DFT results

compound  space group  case  method  remark  result  experiment
Hf2TiC3(10-10) slab  P-3m1  8.4 Å slab  DFT-r2SCAN  -  electron work function 3.7 eV  -
ordered IrGe0.5Si0.5  P21  -  DFT-PBE  doubtful  density of states within about 0.2 eV of the Fermi energy 0.121 states/eV per atom  -
HfCoNiSi2(100) slab  I-4m2  7.4 Å slab  DFT-PBE  -  electron work function 4.2 eV  -
ordered Ta0.5Nb0.5P  Imm2  Zr replacing Ta (Zr_{Ta}), sublattice concentration 1/9  MACE-MPA-0 (machine-learned potential)  -  substitution energy -0.7 eV  -
Cu2O  Pn-3m  (111) surface, 7.3 Å film  DFT-PBEsol  -  E_surf 0.9 J/m²  -
BiSb3Se2Te4  Cm  -  PET-OMat-S+D3(BJ) (machine-learned potential)  -  bulk modulus B 27 GPa  -
SrAl2Si2(11-20) slab  P-3m1  4.2 Å slab  MACE-MPA-0 (machine-learned potential)  -  E_surf 0.9 J/m²  -
4H-tin diselenide  -  sheet, 1-layer slab  PBE+D3(BJ)  -  energy of cleavage 0.4 J/m²  -
ReCoSi2  P21  -  MACE-MPA-0 (machine-learned potential)  -  bulk modulus B 234 GPa  -
Cs2AgYCl6  I4/mmm  Se replacing Cl (Se_{Cl}), sublattice concentration 1/18  DFT-PBE  -  net spin magnetization integrated over the cell 1 μB; maximum local spin moment 0.835 μB  -
Bi5SbTe3Se6  -  sheet  r2SCAN+D4  doubtful  ionisation energy 5.6 eV  -
NaTiNBr  R3m  -  DFT-PBEsol  -  ΔH_f -1.1 eV atom⁻¹  -
Zr2CSn MAX phase  -  B replacing C (B_{C}), sublattice concentration 1/8  DFT-PBEsol  -  density of states within about 0.4 eV of the Fermi energy 0.355 states/eV per atom  -
VTaO4(010) slab  Cmmm  6.7 Å slab  DFT-PBEsol  -  electron work function 4.5 eV  -
ZrWC2(11-20) slab  P-6m2  7.6 Å slab  PET-OMAD-S (machine-learned potential)  -  E_surf 2.7 J/m²  -
PdP2 (palladium diphosphide)  C2/c  (100) face, 11.8 Å slab  DFT-PBEsol  -  electron work function 5.1 eV  -
ordered TaAs0.5P0.5  -  (010) film, film thickness ca. 8 Å, Miller indices {100} in the underlying tetragonal lattice, Ge substitution at the outermost As positions  r2SCAN+SOC  -  electron work function 4.7 eV  -
TaNbC  P3m1  Pb replacing Ta (Pb_{Ta}), Pb doping level: 16.7%  DFT-PBEsol  -  lattice parameter a 3.115 Å; c lattice constant 5.026 Å; ⟨d⟩ from the doped site to its 3 NNs 2.603 Å; per-atom volume change ΔV/V_0 2.704 %  -
InYAl2N4  P-42m  C replacing N (C_{N}), C doping level: 6.25%  DFT-PBEsol  -  lattice parameter a 4.688 Å; c lattice constant 4.872 Å; ⟨d⟩ from the doped site to its 4 NNs 2.128 Å; per-atom volume change ΔV/V_0 0.699 %  -
Ag  Fm-3m  (110) surface, 10.0 Å film  DFT-PBEsol  -  density of states at the Fermi energy 0.243 states/eV per atom  -
wurtzite magnesium telluride(10-10) slab  -  16.0 Å slab  PW91  -  ionisation energy 5.9 eV  -
ordered TiTe0.25S0.75  P-6m2  -  DFT-PBE  -  density of states within about 0.4 eV of the Fermi energy 0.710 states/eV per atom  -
ordered Al0.5In0.5N  P-4m2  -  DFT-PBEsol  -  Debye temperature from elastic constants 535.8 K  -
BaSrCa4F12  C2/m  -  PET-MAD-S 1.6+D3(BJ) (machine-learned potential)  -  Hill shear modulus 33.31 GPa; VRH Young's modulus 87.73 GPa; highest zone-center phonon frequency of the computed cell 369.1 1/cm; energy of mixing ΔE_mix (reference states: BaCa2F6 and SrCa2F6, both in space group Immm) 2.181 meV/atom  -
Al2InAs2Sb  I-4m2  -  DFT-PBE  -  computed electronic band gap 0.7 eV  -
Ta2F  Fmmm  neutral native F interstitial (F_{i}), 36-atom simulation cell, Ta-rich chemical potentials  PET-OMat-S (machine-learned potential)  -  energy of formation -0.7 eV  -
CsI (cesium iodide)  -  (110) film, thickness of about 11 Å, with substitution of the outermost Cs by K  DFT-PBE  -  E_vac − E_CBM 2.1 eV  -
beta-hafnium nitride chloride  -  neutral Li in an interstitial position (Li_{i}), +1.6% biaxial epitaxial strain on (0001) (ordered-phase indexing), 24-atom simulation cell, elemental phases as reference  r2SCAN+rVV10  doubtful: it includes the strain energy of another functional's geometry  energy of formation -0.8 eV  -
ScZr3Si4(100) slab  Imm2  9.5 Å slab  DFT (LDA)  doubtful: it includes the strain energy of another functional's geometry  E_surf 2.6 J/m²  -
α-tellurium dioxide(100) slab  -  9.6 Å slab  DFT-HSE06  -  computed electronic band gap 3.9 eV  TeO2 (P41212): optical gap = 3.69 eV (from a Tauc plot for an indirect gap, at room temperature, by diffuse reflectance, on a powder)
Pb3Se2Te  P21/m  (010) surface, 8.8 Å film  DFT-HSE06  -  computed electronic band gap 1.5 eV  -
CoB (cobalt monoboride)  -  (010) film, ≈11-Å-thick layer  DFT-PBE  -  electron work function 4.8 eV  -